## SnS2 (R-3m)
rev-vdW-DF2 results
volume: 23.0 Å³ per atom

## MoMn₂S₄Se₂ (P3m1)
rev-vdW-DF2 results
density of electronic states g(E) within roughly 0.2 eV on either side of the Fermi level: 0.438 states/eV per atom
spin polarization P close to the Fermi level: 70.68 %
largest atomic spin magnetic moment: 1.251 μB

## Al₂Rh₃IrW₂ (Cmmm)
HSE06 hybrid DFT results
calculated energy band gap: 0.00 eV

## RhW₂Ti₃ (I4/mmm), I4/mmm ordering, 56% unlike pairs
GGA-PBEsol results
volume: 15.1 Å³ per atom

## Nb2Co3NiSi4 (P-4m2)
r2SCAN meta-GGA results
magnetic moment: 0.10 Bohr magnetons per atom

## C₁₀H₄Br₂N₄S₄ (P2₁/c)
DFT-LDA results
electron effective mass m*: 1.73 m₀

## CuAu-ordered InCuS₂, under biaxial strain of -1.6% in the (001) plane
r2SCAN+D3(BJ) results
volume: 20.7 Å³ per atom
measured: unstrained InCuS2 (I-42d): volume 21.04 Å³/atom (diffraction)

## triclinic tetrathiafulvalene (C₆H₄S₄), at 2 gigapascals
HSE06+D3(BJ) results
remark: doubtful: the cell isn't fully relaxed
calculated direct gap Eg,dir: 2.407 eV

## C₆H₁₄N₄O₄Se₂ (P1̄)
RS-DDH results
calculated direct gap Eg,dir: 4.773 eV

## Ru₅IrTaTi (Pmm2)
OFR2 results
remark: doubtful: it includes the strain energy of another functional's geometry
ΔEf: -0.28 eV/atom

## Kr (Fm3̄m), at 1.5 gigapascals
rVV10 results
volume: 36.1 Å³ per atom

## 1T-SnSe₂, (101̄0) biaxial strain, ε∥ = +1.5%, ε⊥ = 0
N12-SX results
calculated direct gap Eg,dir: 1.907 eV
directional harmonic mean hole mass ⟨1/mh*⟩⁻¹: 0.441 m₀
measured: unstrained SnSe2 (CdI2 type (C6), P-3m1): smallest direct gap 1.62 eV (direct transition, optical absorption)

## NbTa₃ (Cmcm), +2.25% [001]/[100] shear strain
r2SCAN meta-GGA results
mean NN distance: 2.824 Å
min. Ta–1NN distance: 2.816 Å
maximum first-shell bond length around tantalum: 2.902 Å

## Ti₂MgHfP₂ (I4mm)
SevenNet-0 (machine-learned potential) results
G_VRH: 28.99 GPa
Hill Young's modulus EH: 80.12 GPa
elastic constant C11: 139.1 GPa
elastic constant C12: 92.68 GPa
elastic constant C13: 97.62 GPa
elastic constant C33: 167.2 GPa

## AlZn₂AgLa₄ (C2)
BEEF-vdW results
remark: doubtful: it includes the strain energy of another functional's geometry
ΔE relative to the R3̄m configuration: -1.612 meV/atom

## AlNiCe (P6̄2m), fixed CeNiCd cell
HSE06 hybrid DFT results
calculated energy band gap: 0.00 eV

## Sb₃Se₄ (P6₃/m)
GGA-PBEsol results
ΔEf: -0.09 eV/atom

## Tl2CuCl2Br2 (I4/mmm), +2% biaxial strain in the (110) plane
vdW-DF-cx results
density of electronic states g(E) within roughly 0.2 eV on either side of the Fermi level: 0.508 states/eV per atom

## Cd2Zn4Se3Te3 (P3m1)
Stillinger-Weber (force field) results
G_VRH: 25.36 GPa
Hill Young's modulus EH: 66.51 GPa
elastic constant C11: 97.31 GPa
elastic constant C12: 43.55 GPa
elastic constant C13: 38.09 GPa
elastic constant C33: 95.40 GPa

## GeC (P6₃/mmc), uniaxial strain ε = -2.4% along [0001]
r2SCAN+rVV10 results
E_strained − E_unstrained: 1.196 meV/atom
axial stress under uniaxial loading (tensile positive): -0.877 GPa

## NbBiSn₂O₆ (R3), under uniaxial strain of +4.5% in the [112̄0] direction, other dimensions fixed
DFT-LDA results
remark: doubtful
electron effective mass m*: 1.56 m₀

## GaYSc₆N₈ (C2)
r2SCAN meta-GGA results
ΔEf: -1.87 eV/atom

## stillwellite-type SrBPO₅ (P3₂21)
LC-ωPBE results
calculated direct gap Eg,dir: 13.19 eV
50th-percentile optical transition energy: 21.53 eV

## Hf₆P₂As (P6̄2m)
HISS+SOC results
volume: 18.1 Å³ per atom

## MoW₅ (C2/m), (100) biaxial strain, ε∥ = +3.6%, ε⊥ = 0
r2SCAN meta-GGA results
mean NN distance: 2.811 Å
min. Mo–1NN distance: 2.811 Å
maximum first-shell bond length around molybdenum: 2.813 Å

## AuCs₅O₂Te (P4/mmm), uniaxial strain ε = -1.5% along [001]
revTPSS results
remark: doubtful
directional harmonic mean hole mass ⟨1/mh*⟩⁻¹: 1.824 m₀

## Al5P3As2 (C2), on the lattice of Ga5P3As2
r2SCAN meta-GGA results
directional harmonic mean hole mass ⟨1/mh*⟩⁻¹: 0.332 m₀

## TaZrHfSe₆ (P3m1), (0001) biaxial strain, ε∥ = +1%, ε⊥ = 0
HSE06+D3(BJ) results
density of electronic states g(E) within roughly 0.2 eV on either side of the Fermi level: 0.239 states/eV per atom

## Sr2Ni6Sn (C2/m), +1% uniaxial strain along [100], other dimensions held
r2SCAN meta-GGA results
mean NN distance: 2.526 Å
min. Ni–1NN distance: 2.353 Å
maximum first-shell bond length around nickel: 3.061 Å

## NiFeF₆ (R3̄)
HSE06 hybrid DFT results
largest atomic spin magnetic moment: 4.173 μB

## PdSi₂ (Pnnm)
RPA@r2SCAN results
ΔEf: -0.17 eV/atom

## L10 RhTi, under biaxial strain of +1% in the (001) plane
r2SCAN meta-GGA results
unit-cell edge length a: 2.970 Å
c-axis lattice parameter: 3.366 Å
mass per unit volume: 8.428 g/cm^3
mean NN distance: 2.692 Å
min. Ti–1NN distance: 2.692 Å
maximum first-shell bond length around titanium: 2.970 Å
measured: unstrained RhTi (CuAu type, P4/mmm): a = 4.173 Å; unstrained RhTi (phase not stated): density 8.31 g/cm³